First-principles data

crystal; symmetry; system; experimental value; theory; volume [Å³/atom]
SnSi6Ge7; R3, rhombohedral; (0001) plane strained biaxially by +0.8%; -; DFT (PBEsol); 22.6
HfZr; Pm-3m, cubic; -; -; SevenNet-l3i5 (machine-learned potential); 22.6
GeSiO4; F-43m, cubic; -; -; DFT (PBE); 19.3
Si2CGe; P-4m2, tetragonal; -; -; r2SCAN meta-GGA; 15.1
Pb2NbRuO6; P4/mmm, tetragonal; (001) plane strained biaxially by -2.25%; -; DFT (PBE); 12.8
PbSnTe2; P4/mmm, tetragonal; +2.4% strain applied along the [001] axis; -; r2SCAN+SOC; 34.3
gamma′-Fe3PdN; -; (001) plane strained biaxially by -1.5%; -; DFT (PBEsol); 10.8
MgZn4O5; P3m1; +1% biaxial strain in the (0001) plane; -; rigid-ion Morse (force field); 11.8
In5Al3P8; R3m, rhombohedral; ordering with R3m symmetry, 38% of pairs unlike; -; DFT (PBEsol); 23.4
zinc tin nitride; P3m1, trigonal; -; -; DFT (PBE); 14.1
TlIn3As4; P3m1; -; -; SevenNet-0 (machine-learned potential); 30.4
LiCuInS3; Imm2, orthorhombic; at 6 GPa; -; DFT (PBEsol); 17.1
InGaSb2; P3m1, trigonal; -; -; DFT (PBEsol); 31.5
aluminum arsenate; I-4, tetragonal; (001) plane strained biaxially by +0.8%; unstrained AlAsO4 (P3121): volume = 13.61 Å³/atom (173 K, diffraction); DFT (PBEsol); 16.7
La4Se3O4; Amm2, orthorhombic; -; volume = 21.19 Å³/atom (diffraction); DFT (PBEsol); 20.4
Cd6SSe2Te3; Cm; -; -; PET-OMAD-S (machine-learned potential); 30.5